First-principles data

O₄PdSe (No. 15) (+1.2% shear strain between [100] and [010]) was studied in GGA-PBE, where its harmonic mean of the directional hole effective masses equals 3.526 m_e, its elastic strain energy equals 0.188 meV atom⁻¹ and its shear stress σ_s equals 0.270 GPa. Within GGA-PBEsol, SnSi2O6 (C222) (remark: doubtful) is found to have a harmonic mean of the directional hole effective masses of 1.936 m_e. HfGe2SiO8 (Pm) (on the lattice of HfTi2SiO8) was studied in GGA-PBEsol, where its harmonic mean of the directional hole effective masses equals 1.585 m_e. Within GGA-PBE, Ca₂NiO₆W (No. 87) is found to have a harmonic mean of the directional hole effective masses of 0.736 m_e and a maximum local spin moment of 1.573 μ_B. When Ca2NiO6W (P21/c) is measured, the ordered moment is 1.94 μB (for Ni, at 10 K, by neutron diffraction, on a powder). Hf2Sn3O10 (Cmmm) was studied in GGA-PBE, where its harmonic mean of the directional hole effective masses equals 1.805 m_e, its arithmetic mean of the Voigt and Reuss shear moduli equals 90.84 GPa and its modulus of elasticity (Hill average) equals 234.2 GPa. HgMg₂SSe₂ (No. 36) was studied in r²SCAN, where its harmonic mean of the directional hole effective masses equals 0.512 m_e. 1T-HfSe₂ (No. 164) (+1.2% shear strain between [11-20] and [0001]) was studied in r2SCAN+rVV10, where its harmonic mean of the directional hole effective masses equals 0.394 m_e. Within TPSS, a 2D slab of BiSbTe₃ is found to have a harmonic mean of the directional hole effective masses of 0.739 m_e. ordered In₀.₅Sc₀.₅N (No. 160) was studied in GGA-PBEsol (remark: doubtful), where its harmonic mean of the directional hole effective masses equals 0.931 m_e. Within GFN1-xTB (tight binding), 27R-CSi (+1.2% biaxial strain in the (0001) plane) is found to have a harmonic mean of the directional hole effective masses of 0.743 m_e. When unstrained CSi (alpha, wurtzite, P63mc) is measured, the hole mass is 1 m_e (300 K). HfNNbO₃ (No. 4) was studied in GGA-PBEsol (remark: doubtful), where its harmonic mean of the directional hole effective masses equals 1.642 m_e. Cs2NaYCl6 (Fm-3m) (on the lattice of Cs2NaLaCl6) was studied in GGA-PBE (remark: doubtful), where its harmonic mean of the directional hole effective masses equals 2.265 m_e. Within GGA-PBE, Mg₂O₄Si (No. 227) (+5.4% shear strain between [001] and [110]) is found to have a harmonic mean of the directional hole effective masses of 2.032 m_e, an elastic strain energy of 11.05 meV atom⁻¹ and a shear stress σ_s of 6.748 GPa. Within GGA-PBE, Mg2ZnO3 (C2/m) (+1.5% biaxial strain in the (001) plane, other dimensions held) is found to have a harmonic mean of the directional hole effective masses of 1.957 m_e, an elastic strain energy of 4.780 meV atom⁻¹ and an average in-plane stress (tensile positive) of 5.409 GPa. In2Al5BN8 (P3m1) was studied in GGA-PBE, where its harmonic mean of the directional hole effective masses equals 0.746 m_e. Within revPBE+D3(BJ), ordered Cd₀.₅Zn₀.₅Te (No. 160) (+2.25% shear strain between [1-100] and [11-20]) is found to have a harmonic mean of the directional hole effective masses of 0.185 m_e, an elastic strain energy of 0.918 meV atom⁻¹ and a shear stress σ_s of 0.418 GPa. Within DFT-LDA, MgZnCl4 (C2/m) (+1.2% biaxial strain in the (100) plane) (remark: doubtful) is found to have a harmonic mean of the directional hole effective masses of 1.791 m_e. Within r²SCAN, B3Al4NAs6 (R3m) is found to have a harmonic mean of the directional hole effective masses of 0.303 m_e. Within r²SCAN, Na₂O₄W (No. 227) is found to have a harmonic mean of the directional hole effective masses of 5.055 m_e. Within vdW-DF-cx, BaO (No. 129) (on the lattice of PbO) is found to have a harmonic mean of the directional hole effective masses of 1.508 m_e. AsCl₃Sr₃ (No. 221) was studied in GGA-PBEsol, where its harmonic mean of the directional hole effective masses equals 0.359 m_e, its arithmetic mean of the Voigt and Reuss shear moduli equals 22.36 GPa, its modulus of elasticity (Hill average) equals 55.34 GPa, its elastic modulus C11 equals 86.22 GPa and its elastic modulus C12 equals 9.59 GPa. Within GGA-PBEsol, Al12As9SbP2 (Pm) (-1.2% biaxial strain in the (010) plane) is found to have a harmonic mean of the directional hole effective masses of 0.249 m_e. Within GGA-PBE, B4AlSbAs4 (Cm) (+4.5% shear strain between [010] and [001]) is found to have a harmonic mean of the directional hole effective masses of 0.246 m_e, an elastic strain energy of 10.44 meV atom⁻¹ and a shear stress σ_s of 4.479 GPa. Within r2SCAN+D3(BJ), wurtzite ClCu (-1.6% uniaxial strain along [1-100]) is found to have a harmonic mean of the directional hole effective masses of 1.090 m_e, an elastic strain energy of 0.369 meV atom⁻¹ and an axial stress under uniaxial loading (tensile positive) of -0.394 GPa. When unstrained ClCu (F-43m) is measured, the hole mass is 1.8 m_e (single crystal).